DFT results

crystal, space group, theory, result, experiment
Mn3IrSi, "P213, cubic", r²SCAN, site magnetic moment (max.) 3.78 μ_B; net magnetization 0.57 T; magnitude of the spin polarization at the Fermi level 27 %; FM stabilisation energy against the most favourable competing order -82.5 meV per magnetic atom, "ordered moment = 2.97 μB (for Mn, 10 K, neutron powder diffraction)"
stishovite (SiO2), -, r2SCAN0, magnetic moment 0.00 μB per atom, -
La4Fe3O12, P-1, r2SCAN+U, formation energy -2.71 eV atom⁻¹, -
Mn2Rh3TiTe3, "Imm2, orthorhombic", r2SCAN+rVV10, site magnetic moment (max.) 4.19 μ_B; net magnetization 0.61 T; magnitude of the spin polarization at the Fermi level 99 %; FM stabilisation energy against the most favourable competing order 16 meV per magnetic atom, -
CuAu-I ordered In0.5Ga0.5As, -, r²SCAN, mass per unit volume 5.44 g cm⁻³; E_hull (compound itself excluded from the hull) 24 meV atom⁻¹; E_coh 3.14 eV atom⁻¹, -
RbAuBr4, P21/c, r2SCAN with spin-orbit coupling, valence-band-edge spin splitting calculated with r²SCAN 0.000 meV; Rashba parameter at the VBM (r2SCAN) 0.00 eV Å; r2SCAN spin splitting at the conduction band minimum 0.000 meV; Rashba coupling strength αR at the bottom of the conduction band in r2SCAN 0.00 eV Å; valley splitting Δv of the valence band edge at the r²SCAN level 0.000 meV, -
Be(BF4)2, "P4/ncc, tetragonal", r²SCAN, formation energy -3.10 eV atom⁻¹, -
LaAuGe, "P-6m2, hexagonal", r²SCAN, volume 24.1 Å^3/atom, LaAuGe (P63mc): volume = 23.45 Å³/atom (diffraction)